| crystal | space group | expt. | functional | remark | V/N [Å³/atom] |
|---|---|---|---|---|---|
| Hf₄ZnMgO₁₀ | Amm2 | - | r2SCAN meta-GGA | - | 13.2 |
| Nb₂PdSe₃S₃ | Cm | - | r²SCAN+D3(BJ) | - | 20.7 |
| K2AgAuSe2 | Amm2 | - | HISS | - | 27.7 |
| Ga₂MgBa₂As₄ | C2/m | - | r2SCAN meta-GGA | - | 25.8 |
| Bi₃Ga₂AlCs₃H₃ | R3 | - | r2SCAN meta-GGA | - | 30.2 |
| Sr3PbBa2B2N6 | I4mm | - | vdW-DF3-opt1 | - | 18.6 |
| NiO | I4/mmm | NiO (Fm-3m): volume 9.12 Å³/atom (diffraction) | SCAN+rVV10 | - | 9.1 |
| ordered In₀.₈Ga₀.₂N | Imm2 | - | HSE06 hybrid DFT | - | 14.6 |
| PbHfSr₂O₆ | P2₁/c | - | r2SCAN meta-GGA | - | 14.1 |
| Pd₂Pt₇ | P-31m | - | r²SCAN+rVV10 | - | 15.0 |
| Ga₂InPtLa | P4/nmm | - | DFT (PBEsol) | - | 21.0 |
| Li₄H₁₆AsP₃C₄O₁₂ | P1 | - | rVV10 | doubtful: the cell isn't fully relaxed | 10.1 |
| Sr₄Zn₂As₂BiSb | Cm | - | WC | - | 29.7 |
| HfTa5Mo4 | P4/mmm | - | r²SCAN+rVV10 | - | 17.2 |
| Pd₆TiSc | P4/mmm | - | MACE-MPA-0 (machine-learned potential) | - | 15.7 |
| PbSnBe₂Sb₄ | I-4 | - | DFT (PBEsol) | - | 28.2 |